Computed values

Within PBEsol, sodium lanthanum ruthenium oxide (NaLaRu2O6) (P4/mmm, #123) (at the lattice parameters of NaLaSn2O6) (remark: doubtful) is found to have a largest spin moment on one atom of 1.174 μB.
Within PBEsol, nickel hafnium titanium oxide (Ni2HfTiO6) (R3, #146) ((0001) in-plane biaxial strain of -1.6%) is found to have a largest spin moment on one atom of 1.512 μB.
An isolated sheet of Mn2AsPS6 (+1.5% equibiaxial in-plane strain) was studied in r2SCAN, where its largest spin moment on one atom equals 4.047 μB, its energy relative to the unstrained cell equals 3.996 meV/atom and its mean in-plane stress, positive in tension equals 1.264 N/m.
Within r2SCAN, MnLaSi2O7 (Cmme, #67) is found to have a largest spin moment on one atom of 3.740 μB.
Within PBE, manganese zirconium oxide (MnZrO3) (R-3, #148) is found to have a largest spin moment on one atom of 4.794 μB.
calcium iron vanadium oxide (Ca4FeVO8) (Cmmm, #65) was studied in PBE+U, where its largest spin moment on one atom equals 4.260 μB.
Mn2BiCl (P-6m2) was studied in PBE+rVV10L, where its largest spin moment on one atom equals 4.034 μB.
Within PBE, MnLiCs2C6N6 (Fm-3m, #225) (-3% [110] uniaxial strain, lateral dimensions fixed) is found to have a largest spin moment on one atom of 1.790 μB, an energy relative to the unstrained cell of 2.079 meV/atom and a uniaxial stress, positive in tension of -1.031 GPa.
barium strontium vanadium oxide (BaSr3V4O12) (P4/mmm, #123) was studied in PBE+U, where its largest spin moment on one atom equals 1.220 μB.
rubidium chromium oxide (Rb2Cr4O7) (Cm, #8) was studied in PBE+U, where its largest spin moment on one atom equals 3.070 μB.
Within HSE06, PbGeMo2Te6 (R3, #146) ((0001) in-plane biaxial strain of +3%) is found to have a largest spin moment on one atom of 2.358 μB.
α-FePO4 (P3121, #152) was studied in PBE (remark: not the ground state), where its largest spin moment on one atom equals 3.973 μB. In experiments on FePO4 (Pnma), the ordered moment is 4.15 μB (for Fe, at 2 K, by neutron diffraction, on a powder).
double perovskite WNiBa2O6 was studied in MS2, where its largest spin moment on one atom equals 1.709 μB. As measured, WNiBa2O6 (Fm-3m) has an ordered moment of 2.3 μB (perovskite, for Ni, neutron diffraction).
Nd2Ir2O7 (Fd-3m) (+4.5% biaxial strain in the (001) plane, other dimensions held) was studied in PBE, where its largest spin moment on one atom equals 2.863 μB, its energy relative to the unstrained cell equals 58.11 meV/atom and its mean in-plane stress, positive in tension equals 15.04 GPa. Experimentally, unstrained Nd2Ir2O7 (pyrochlore, Fd-3m) has an ordered moment of 2.4 μB (powder, for Nd, neutron scattering).
Within r2SCAN, Cd3FeCoO6 (R-3c) is found to have a largest spin moment on one atom of 4.060 μB.
Within PBE+U, manganese iron tantalum oxide (MnFeTa2O8) (Cm, #8) is found to have a largest spin moment on one atom of 4.310 μB.
Within PBEsol, manganese sulfide (MnS) (R-3m, #166) ((0001) in-plane biaxial strain of +0.8%) is found to have a largest spin moment on one atom of 4.054 μB, an energy relative to the unstrained cell of 0.744 meV/atom and a mean in-plane stress, positive in tension of 1.084 GPa. Experimentally, unstrained MnS (α, Fm-3m) has an ordered moment of 5 μB (for Mn, 4.2 K).
Y2FeAlO6 (Fm-3m) (on the lattice of La2FeAlO6) was studied in TPSS, where its largest spin moment on one atom equals 4.031 μB.
Within LDA, an isolated sheet of GaFeO2Br2 (at the lattice parameters of FeGaO2Cl2) is found to have a largest spin moment on one atom of 3.792 μB.
CuSeO4 (Cmcm, #63) (-0.75% uniaxial strain parallel to [100]) was studied in PBEsol, where its largest spin moment on one atom equals 0.635 μB, its energy relative to the unstrained cell equals 0.305 meV/atom and its uniaxial stress, positive in tension equals -1.002 GPa. As measured, CuSeO4 (Pnma) has an ordered moment of 0.9 μB (for Cu, give or take 0.1, at 7.2 K, by neutron diffraction, on a powder).
europium palladium carbide (Eu3Pd7C2) (R-3m, #166) was studied in PBE+U, where its largest spin moment on one atom equals 6.750 μB.
ReTiS3Se (P3m1, #156) ((0001) in-plane biaxial strain of -2%) was studied in LDA, where its largest spin moment on one atom equals 0.000 μB.
Within r2SCAN, PbNi3TeO8 (Fdd2, #43) is found to have a largest spin moment on one atom of 0.940 μB.
Within PBE, MnBaPSb (I4/mmm, #139) is found to have a largest spin moment on one atom of 3.884 μB.
potassium cobalt manganese oxide (KCoMnO4) (Pmmn, #59) was studied in PBE+U, where its largest spin moment on one atom equals 3.170 μB.
europium indium germanide (Eu3In4Ge) (I4/mcm, #140) was studied in PBE+U, where its largest spin moment on one atom equals 6.740 μB.
Within r2SCAN, gadolinium oxide (Gd2O3) (P-4m2, #115) is found to have a largest spin moment on one atom of 6.745 μB.
KNi2ZnF7 (Imma) was studied in r2SCAN, where its largest spin moment on one atom equals 1.760 μB.
copper tin oxide (CuSnO2) (I4mm, #107) was studied in LDA (VWN) (remark: doubtful), where its largest spin moment on one atom equals 0.000 μB.
Within HSE06, niobium vanadium oxide (NbVO4) (P2/m, #10) (remark: not the ground state) is found to have a largest spin moment on one atom of 1.508 μB.
Within PBEsol, iron cobalt fluoride (FeCoF4) (Cmmm, #65) is found to have a largest spin moment on one atom of 3.651 μB.
Co2Sr3O5Cl2 (I4/mmm, #139) ((001) plane strained biaxially by +2%, remaining dimensions unchanged) was studied in PBEsol (remark: doubtful), where its largest spin moment on one atom equals 1.607 μB.